Calculated properties

With GGA-PBEsol, we obtain for In2NSb (space group P3m1) a D(E) averaged from about 0.2 eV below to about 0.2 eV above EF of 0.392 states/eV per atom and an average band velocity magnitude at EF of 4.829 10⁵ m/s.
Calculations on AgCoO2 (space group P4/mmm) (at 16 GPa) with SevenNet-0 (machine-learned potential) (remark: not the ground state) yield an atomic volume of 10.3 Å^3/atom.
With r2SCAN+D3(BJ), we obtain for Mo3S6Se2W (space group Cm, No. 8) (at a pressure of 6 GPa) a hole effective mass mh* harmonically averaged over directions of 0.607 m_e.
Calculations on 2H-S2Ta with optB88-vdW yield a min. optical phonon freq. at Γ (imag. as negative) of 23.57 1/cm.
With MACE-MPA-0 (machine-learned potential), we obtain for AlN4Ti3 (space group R-3m, No. 166) an elastic modulus C44 of 154.4 GPa, an isotropic Poisson ratio (VRH) of 0.242, a longitudinal sound velocity vl (polycrystalline) of 9.291 km/s, a polycrystalline transverse sound velocity of 5.423 km/s and a θD^el of 850.0 K.
Calculations on ScYAl2O6 (space group P-3m1) with HSE yield a theoretical lowest direct bandgap of 5.806 eV.
With GGA-PBE, we obtain for ZrTa5C6 (space group P-3m1) (-3% biaxial strain in the (0001) plane) a D(E) averaged from about 0.4 eV below to about 0.4 eV above EF of 0.298 states/eV per atom, a strain energy per atom of 41.14 meV atom⁻¹ and an average in-plane stress (σxx + σyy)/2 (tensile > 0) of -19.71 GPa.
Calculations on ordered Zr0.5Ti0.5O2 (space group Cmmm, No. 65) with GW (G₀W₀@PBEsol) yield a theoretical lowest direct bandgap of 3.684 eV. Measurements on Zr0.5Ti0.5O2 (alloy, Pbcn) find a band gap of 3.65 eV (diffuse reflectance at room temperature).